First-principles data

Task: estimate the LDA result for c-BP (-3% (001) biaxial strain) (remark: without LO-TO splitting).
Answer: maximum zone-center phonon frequency (no LO-TO splitting) 866 cm-1
Measurements on unstrained BP (zinc blende, F-43m) find a highest zone-centre phonon of 794 cm⁻¹ (300 K, Raman scattering).

Q: What does GGA-PBEsol give for LuScSi2O7 in C2 (remark: without LO-TO splitting)?
A: The maximum zone-center phonon frequency (no LO-TO splitting) is 1097 cm-1.

Task: estimate the SevenNet-l3i5 (machine-learned potential) result for ordered HgSe0.5S0.5 in P-4m2, #115 (-3.6% (100) biaxial strain) (remark: without LO-TO splitting).
Answer: maximum zone-center phonon frequency (no LO-TO splitting) 227 cm-1

Task: estimate the GGA-PBE result for α-B3BiO6 in C2, #5 (remark: without LO-TO splitting).
Answer: maximum zone-center phonon frequency (no LO-TO splitting) 1440 cm-1
Measurements on it find a highest zone-centre phonon of 1484 cm⁻¹ (single crystal, 300 K, polarized infrared reflectivity).

Q: What does rigid-ion Morse (force field) give for Mg2O6SiSn in R3, #146 (remark: without LO-TO splitting)?
A: The maximum zone-center phonon frequency (no LO-TO splitting) is 830 cm-1.

Task: estimate the PET-OMAD-S (machine-learned potential) result for PtCuAl3 in P3m1 (-1% biaxial strain in the (0001) plane) (remark: without LO-TO splitting).
Answer: maximum zone-center phonon frequency (no LO-TO splitting) 358 cm-1

Q: What does r²SCAN give for HfO6SnSr2 in I4/m, #87 (remark: without LO-TO splitting)?
A: The maximum zone-center phonon frequency (no LO-TO splitting) is 807 cm-1.

Q: What does PBE+D3(BJ) give for CdCl2 in R-3m, #166 (-2% axial strain in the [11-20] direction) (remark: without LO-TO splitting)?
A: The maximum zone-center phonon frequency (no LO-TO splitting) is 226 cm-1.

Q: What does MACE-MPA-0+D3(BJ) (machine-learned potential) give for Hg3Mg3S8Zn2 in C2/m, #12 (remark: without LO-TO splitting)?
A: The maximum zone-center phonon frequency (no LO-TO splitting) is 378 cm-1.

Task: estimate the GGA-PBE result for GeHfO4 in F-43m (remark: without LO-TO splitting).
Answer: maximum zone-center phonon frequency (no LO-TO splitting) 1006 cm-1

Task: estimate the PET-MAD-S 1.6 (machine-learned potential) result for Hf8Si7Ge in C2/m (remark: doubtful: it relaxed to a cell whose proportions differ from the given one's by over 8%; without LO-TO splitting).
Answer: maximum zone-center phonon frequency (no LO-TO splitting) 367 cm-1

Q: What does PBE+D3(BJ) give for Bi2Te3 in R-3m (-1.2% biaxial strain in the (0001) plane) (remark: without LO-TO splitting)?
A: The maximum zone-center phonon frequency (no LO-TO splitting) is 144 cm-1.
Experiment gives unstrained Bi2Te3 (tetradymite, R-3m) a highest zone-centre phonon of 134 cm⁻¹ (Raman spectroscopy).

Q: What does r2SCAN+rVV10 give for ordered Hf0.5Ti0.5S2 in P-3m1, #164 (-1.2% axial strain in the [0001] direction) (remark: without LO-TO splitting)?
A: The maximum zone-center phonon frequency (no LO-TO splitting) is 366 cm-1.

Q: What does MACE-MPA-0 (machine-learned potential) give for BaCaNb2O6 in P4/mmm, #123 (remark: without LO-TO splitting)?
A: The maximum zone-center phonon frequency (no LO-TO splitting) is 620 cm-1.

Task: estimate the PET-OMat-S (machine-learned potential) result for an ultrathin sheet of Se2Sn (+1.2% in-plane uniaxial strain perpendicular to the shortest lattice vector) (remark: without LO-TO splitting).
Answer: maximum zone-center phonon frequency (no LO-TO splitting) 248 cm-1

Q: What does PET-OMat-S (machine-learned potential) give for FeMnPtNi in Pmmm (remark: not the ground state; without LO-TO splitting)?
A: The maximum zone-center phonon frequency (no LO-TO splitting) is 262 cm-1.